Tl₃NbSe₄ in I-43m, No. 217
functional: HSE06
calculated electronic band gap: 2.6 eV

NaLiS in P4/nmm, No. 129
functional: r2SCAN
ρ_calc: 1.97 g/cc
energy above the convex hull of competing phases: -10 meV per atom
cohesive energy per atom: 3.27 eV/atom

TmNi₃Ga₂ in P6/mmm, No. 191
functional: r2SCAN
rigidity modulus: 70 GPa
Young's modulus of elasticity: 180 GPa

Sm₃Pd₇Ga₄(112) surface in C2/m, No. 12
functional: r2SCAN
remark: on (112), next to Pd and Sm
CH₄ dissociation barrier relative to the adsorbed molecule at the r2SCAN level: 1.38 eV
r2SCAN E_act for surface dissociation of CH₄ (gas-phase initial state): 1.093 eV
r2SCAN TS energy for CH₄ dissociation relative to the gas-phase molecule and clean surface: 1.09 eV

Sc₂Co in I4/mmm, No. 139, spin-restricted
functional: r2SCAN
ρ_calc: 4.40 g/cc
density of states at the Fermi level: 1.034 per eV per atom

Zn₂Ta₂VO₈ in C2/c, No. 15
functional: HSE06
calculated minimum direct energy gap: 2.45 eV
ρ_calc: 7.51 g/cc
energy above the convex hull of competing phases: 37 meV per atom

LuTa₃O₉ in P2₁, No. 4
functional: r2SCAN
ρ_calc: 9.06 g/cc
cohesive energy per atom: 7.42 eV/atom

LiIn2I3 in Pnma
functional: r2SCAN
surface area fraction of the dominant form on the equilibrium crystal shape: 28 %
ECS flatness: 1.22
crystal elongation from the Wulff construction: 1.101
sphericity of the Wulff shape: 0.93
energy of formation of a 5 nm nanocrystal: -0.761 eV/atom

NbGeSb in P4/nmm, No. 129, temperature: 1200
functional: PET-MAD corrected by r²SCAN, by classical dynamics
mean CLTE, 300 K to 1200 K (MD, DFT-corrected potential): 10.6 ppm/°C

Y₄ZnN₃ in P6₃/mmc, No. 194
functional: PBEsol
average volume per atom: 17 Å³ per atom

CaCu₅ in P6/mmm, No. 191
functional: r2SCAN
rigidity modulus: 45 GPa
Young's modulus of elasticity: 117 GPa

Sc₂TeSe₂ in Immm, No. 71
functional: a search for surface states (r²SCAN)
remark: may differ on a face or cut of like energy
calculated extension of empty surface states into the gap from the conduction band edge: 0.00 eV
calculated extent of occupied surface states into the band gap: 0.00 eV
calculated part of the energy gap E_g taken up by surface states: 0.00 eV

Ba₆MgHf(BO₃)₆ in R-3, No. 148
functional: HSE06
calculated minimum direct energy gap: 6.40 eV

Na2Te2 in P63/mmc
functional: r²SCAN+rVV10
ρ_calc: 3.99 g/cc
cohesive energy per atom: 2.65 eV/atom

Y₃Ag₄Al₄ in Immm, No. 71, neutral Y monovacancy (VY)
functional: r2SCAN
net moment change per monovacancy (ΔM_vac): 0.00 Bohr magnetons

Ba₂CdBr₆ in P2₁/c, No. 14
functional: r2SCAN
total magnetic moment per atom: 0.0 μB/atom

HT-clinoenstatite MgSiO₃
functional: r2SCAN
average volume per atom: 11 Å³ per atom
experiment: MgSiO3 (Pbca): volume = 10.42 Å³/atom (diffraction)

Fe₃Pd₅(221) surface in Cmmm, No. 65
functional: r2SCAN
E_ad of H using r²SCAN: -0.414 eV

Bi2TeS5 in Pmmn
functional: r²SCAN+rVV10
average volume per atom: 27 Å³ per atom

Fe₅Co₄Ge(0001) surface in R-3m, No. 166
functional: r2SCAN
specific surface energy: 2.2 J/m2

ordered Hg₀.₄Cd₀.₄Zn₀.₂Te in I-4m2, No. 119
functional: HSE06+D3
calculated minimum direct energy gap: 0.98 eV
calculated band gap including spin-orbit coupling: 0.69 eV
ρ_calc: 6.84 g/cc
energy above the convex hull of competing phases: 8 meV per atom

Na2CdCl4 in Pbam
functional: r2SCAN
rigidity modulus: 12 GPa
Young's modulus of elasticity: 32 GPa

CrTiN₂ in R-3m, No. 166
functional: r²SCAN+rVV10
bulk elastic modulus: 286 GPa

AlTeI in Pnma
functional: r²SCAN+rVV10
formation energy from the elements: -0.7 eV/atom

wurtzite ZnO in P63mc, (10-10) surface
functional: r²SCAN+rVV10
VBM depth below vacuum: 5.9 eV
experiment: ionisation energy = 8 eV ((10-10) face)

Li₂TeO₃ in C2/c, No. 15
functional: HSE06
calculated electronic band gap: 4.8 eV

Hf₂MoHg in Fm-3m, No. 225
functional: r2SCAN
total magnetic moment per atom: 0.0 μB/atom

perovskite NaSbO₃(121) surface
functional: r2SCAN
specific surface energy: 1.4 J/m2

AgMgCdInTe₄ in I-4, No. 82
functional: r²SCAN+rVV10
total magnetic moment per atom: 0.0 μB/atom

Ni₆AlSi(111) surface in Fm-3m, No. 225, slab: large
functional: r2SCAN
adsorption energy of H₂O calculated with the r²SCAN functional: -0.48 eV
adsorption energy of NH₃ calculated with the r²SCAN functional: -0.89 eV
H₂O adsorption energy minus NH₃ adsorption energy with the r2SCAN meta-GGA functional: 0.407 eV

ordered Mg₀.₂Zn₀.₈Se in I-4, No. 82
functional: the study of doping limits (r²SCAN+rVV10, against HSE06's band edges)
p-type pinning level E_pin − E_VBM: -0.29 eV
E_C − E_F at the n-type doping limit: 0.03 eV

LuInO₃ in P6₃cm, No. 185
functional: r2SCAN
lowest antisite pair formation energy: 0.78 eV